Simulation summary

crystal, symmetry, case, experimental value, functional, remark, result
cubic CoGe, -, "(001)-oriented surface, 7.0 Å slab", -, r²SCAN, -, mean distance to the nearest neighbour 2.331 Å; distance between the film's outermost nuclei 5.438 Å; shortest distance between two atoms 2.299 Å
SnSi2Ge3, Cm, -, -, PET-OMat-S (machine-learned potential), -, energy of formation 0.1 eV/atom
ZrWC2, P-6m2, "(11-20)-oriented surface, 7.6 Å slab", -, PBEsol, -, surface energy 2.7 J/m2
AuGa, Pnma, "(001)-oriented surface, 6.5 Å slab", -, optB88-vdW, doubtful: it includes the strain energy of another functional's geometry, surface energy 1.0 J/m2
TaW2MoS8, P3m1, -, -, optB88-vdW, -, density of states within about 0.4 eV of the Fermi level 0.173 states/eV per atom
In, I4/mmm, "(001)-oriented surface, 13.6 Å slab", -, PBEsol, -, density of states within about 0.2 eV of the Fermi level 0.435 states/eV per atom
wurtzite ZnTe, P63mc, -, volume 27.59 Å³/atom (diffraction), PBEsol, -, volume 28 Å³/atom
Cd3S2Se, P3m1, "neutral Ne_i center, pure-element reservoirs, 54-atom supercell", -, r²SCAN, -, defect formation energy 0.8 eV
C54-TiSi2, -, "(001)-oriented surface, 8.6 Å slab", TiSi2 (Fddd): work function 4 eV (approximate mid-value of reported values), PBE, -, work function 3.7 eV
YNi2B2C, I4/mmm, "(100)-oriented surface, 3.5 Å slab", -, PBE, doubtful: it includes the strain energy of another functional's geometry, surface energy 2.3 J/m2
LiBeAs, P4/nmm, "(100)-oriented surface, 14.9 Å slab", -, SCAN, -, ionization energy 4.3 eV
GaAlSb2, R3m, -, -, PBEsol, -, lattice constant a 4.342 Å; lattice constant c 21.28 Å; density 4.878 g/cm³; mean distance to the nearest neighbour 2.655 Å; mean distance from Sb to its 4 nearest neighbours 2.659 Å
Sb4P3Cl3, Pm, -, -, vdW-DF-cx, doubtful: it includes the strain energy of another functional's geometry, energy of formation -0.2 eV/atom
LiMgAs, F-43m, -, -, PBEsol, doubtful, static permittivity 12
Ca2TiSnO6, P4/mmm, -, -, PBEsol, doubtful: it includes the strain energy of another functional's geometry, energy of formation -2.7 eV/atom
calcite-type ScBO3, -, -, -, revTPSS, -, theoretical widest gap near the Fermi level 4.428 eV; theoretical gap between filled and empty levels 4.428 eV
ZnSiO3, Imm2, "neutral Zn-on-Si antisite (site 2 of 2), 30-atom cell", -, AM05, "doubtful: the moment doesn't fit the electron count, so bands are partly filled on this k-mesh", net spin moment of the cell 1.499 μB; largest spin moment on one atom 0.141 μB
alpha-quartz GeO2, P3_221, "(0001)-oriented surface, 9.6 Å slab", -, LDA, -, electron affinity 5.2 eV
Co2GaAs, P2_1, "(100)-oriented surface, 9.3 Å slab", -, r²SCAN, doubtful: it includes the strain energy of another functional's geometry, surface energy 1.8 J/m2
AlB2P2As, Imm2, -, -, PBEsol, -, volume 15 Å³/atom
HfSnSe2S2, P1, -, -, PBEsol, -, density 6.718 g/cm³; mean distance to the nearest neighbour 2.592 Å; lattice constant a 6.040 Å; lattice constant b 6.488 Å; lattice constant c 6.559 Å; mean distance from S to its 3 nearest neighbours 2.593 Å
Hf2Ta2VC5, R3m, -, -, PBEsol, -, energy of formation -0.8 eV/atom
WMo3N4, P-3m1, -, -, PBE, -, density of states within about 0.4 eV of the Fermi level 0.399 states/eV per atom
SnPt2SSe5, Cm, "free-standing 2D crystal, thickness of 2 layers", -, PBE+D3(BJ), -, mean distance to the nearest neighbour 2.504 Å; height between the outermost atoms 8.477 Å; mean spacing of the layers 5.405 Å